Computed values

| crystal | space group | case | theory | remark | result | lab value |
|---|---|---|---|---|---|---|
| Pb5 Se1 Sn1 Te5 | Cm, No. 8 | - | GGA-PBEsol | doubtful | electron effective mass 0.12 m_e | - |
| Ge2 Nb1 Sc2 Ti1 | P-4m2, No. 115 | -1.5% biaxial strain in the (001) plane | r²SCAN | - | calculated band gap 0.00 eV | - |
| Sm-type metallic lithium | - | - | MACE-MPA-0 (machine-learned potential) | - | shear modulus (Hill average) 4.92 GPa; Young's modulus (Hill average) 13.25 GPa; energy relative to the bcc structure 2.77 meV/atom; Poisson's ratio (Hill average) 0.347; longitudinal speed of sound in a polycrystal 6.032 km/s; transverse speed of sound in a polycrystal 2.920 km/s | Li (Im-3m): longitudinal speed of sound 6030 m/s, transverse speed of sound 2820 m/s, or 2.82 km/s (at 12 MHz); Li (bcc, Im-3m): Young's modulus 11.7 GPa, Poisson's ratio 0.362 (298 K, annealed); Li (β (bcc, A2), Im-3m): shear modulus 4.2 GPa |
| gurimite (barium orthovanadate) | - | +2% biaxial strain in the (0001) plane, other dimensions held | SCAN+rVV10 | - | calculated band gap 4.20 eV | unstrained Ba3V2O8 (R-3m): band gap 3.57 eV (powder, UV-vis diffuse reflectance) |
| Bi1 O4 Sc1 | Cmmm, No. 65 | at 4 GPa | GGA-PBEsol | - | volume 12.5 Å³/atom | - |
| ordered Ga0.875Al0.125As0.25Sb0.75 | Pm, No. 6 | - | r2SCAN+D4 | doubtful: the gap is so narrow that the bands may be crossed or inverted | calculated smallest direct gap 0.065 eV | - |
| As2 Bi1 Li12 P1 | Imm2, No. 44 | -3.6% uniaxial strain along [010], other dimensions held | r²SCAN | doubtful | hole mass (harmonic mean over directions) 0.465 m_e | - |
| Mo1 S2 Se2 Te2 W2 | P3m1, No. 156 | -3% biaxial strain in the (0001) plane | HSE06+D3(BJ) | - | calculated band gap 0.26 eV | - |
| Ti2PtNiSi2 | R3m | - | mBEEF | - | volume 15.3 Å³/atom | - |
| Co3 Sb4 Sr2 | P-4m2, No. 115 | - | GGA-PBEsol | doubtful | magnetic moment 0.21 μB/atom | - |
| titania(B) | - | +1% uniaxial strain along [100], other dimensions held | GFN1-xTB (tight binding) | - | energy relative to the unstrained cell 0.744 meV/atom; uniaxial stress, positive in tension 2.204 GPa | - |
| Ag1 F4 Li3 Sr4 Te4 | I-42m, No. 121 | - | r²SCAN | - | volume 22.3 Å³/atom | - |
| ordered Hf0.5Ti0.5O2 | Cmmm, No. 65 | - | HSE | - | calculated band gap 3.77 eV | Hf0.5Ti0.5O2 (orthorhombic, Pbcn): optical gap 3.42 eV (film, annealed, indirect allowed transition, XPS Hf:Ti 0.38:0.62, optical absorption) |
| sodium bisulfide | P21/m, No. 11 | - | HSE | - | formation energy -0.76 eV/atom | NaHS (R-3m): formation enthalpy -56.5 kcal/mol (298 K) |
| B1 Ba1 N1 Pd1 | P4/nmm, No. 129 | - | r²SCAN | - | volume 16.5 Å³/atom | - |
| Co2 Cu6 Ni3 Pt5 | P1, No. 1 | P1 order with 41% unlike pairs | GGA-PBEsol | - | density of states within about 0.4 eV of the Fermi level 1.039 states/eV per atom; spin polarisation near the Fermi level -34.64 %; largest spin moment on one atom 1.753 μB; energy relative to the P1 order with 59% unlike pairs 29.38 meV/atom | - |
| C1 Mg1 Zn1 | P4222, No. 93 | - | r2SCAN0 | - | onset of strong absorption (10 per μm) 2.882 eV; reflectance at 589 nm 26.37 %; refractive index at 589 nm 3.111; extinction coefficient at 589 nm 0.004; refractive index at 193 nm 2.437; extinction coefficient at 193 nm 2.291 | - |
| Ba1 Bi2 O7 Sc2 | R32, No. 155 | - | r²SCAN | - | hole mass (harmonic mean over directions) 2.850 m_e | - |
| ordered Sn0.25Si0.75O2 | C2, No. 5 | +1.5% biaxial strain in the (001) plane | rigid-ion Morse (force field) | - | energy relative to the unstrained cell 0.644 meV/atom; mean in-plane stress, positive in tension 0.454 GPa | - |
| LiCd2GaS4 | I-4 | - | GLLB-SC | - | hole mass (harmonic mean over directions) 0.582 m_e | - |
| ordered ZnSn0.5Ge0.5N2 | Pmn21, No. 31 | +2.25% biaxial strain in the (010) plane | r²SCAN | - | hole mass (harmonic mean over directions) 0.345 m_e; energy relative to the unstrained cell 12.21 meV/atom; mean in-plane stress, positive in tension 7.047 GPa | - |
| silver tetracyanoborate | P-43m, No. 215 | - | r2SCAN+D4 | - | median energy of the optical transitions 8.194 eV | - |
| PtNi7 | Cmmm | - | GGA-PBEsol | - | volume 11.0 Å³/atom | - |
| Ba6 N6 O1 Tc2 | R-3, No. 148 | - | r²SCAN | - | calculated band gap 0.00 eV | - |